| Formula | Space group | Theory | Computed band gap [eV] | experiment |
|---|---|---|---|---|
| InGaAl₂N₄ | I4̄2m, tetragonal | evGW0@r2SCAN | 3.38 | - |
| chalcopyrite ZnGeAs₂ | I4̄2d, tetragonal | HSE06 hybrid DFT | 0.98 | band gap = 1.15 eV |